PBEsol+DMFT predicts that CdCu4S5 (I-4) (on the lattice of MnCu4S5) has a calculated band gap of 0.00 eV. GW (G0W0 from HSE06) predicts that Al2Ge2O7 (C2/m) (at p = 9 GPa) has a calculated band gap of 7.57 eV. LDA gives ordered Zn0.75Hg0.25S (Pmm2) a calculated band gap of 0.93 eV. HSE12s gives La2Ru3CoZn4 (P-4m2) a calculated band gap of 0.00 eV. r2SCAN gives OsF6 (R-3) a calculated band gap of 0.00 eV. HSE06 gives Zr3Pt2NiGe3 (P3m1) a calculated band gap of 1.17 eV. HSE06 gives BaO (Pm-3m) (same cell size and shape as SrO) a calculated band gap of 2.96 eV. Experimentally, unstrained BaO (rocksalt, Fm-3m) has a band gap of 4.0 eV. LDA gives antiperovskite Sc3InN (at p = 3 GPa) a calculated band gap of 0.00 eV. PBEsol gives In4Al3NAs6 (R3m) (+1.5% isotropic strain within the (0001) plane) a calculated band gap of 0.00 eV. rVV10 predicts that C4H6N2S2Ge (Pmmn) (same cell size and shape as C4H6N2S2Sn) has a calculated band gap of 3.07 eV. r2SCAN gives Sr2Ta2O7 (Cmc2_1) (uniaxial strain ε = +0.75% along [010]) a calculated band gap of 3.42 eV. As measured, unstrained Sr2Ta2O7 (Cmcm) has a band gap of 4.6 eV. HSE06 gives BaSnCuSe3 (P21/m) (+1% biaxial strain in the (010) plane) a calculated band gap of 0.00 eV.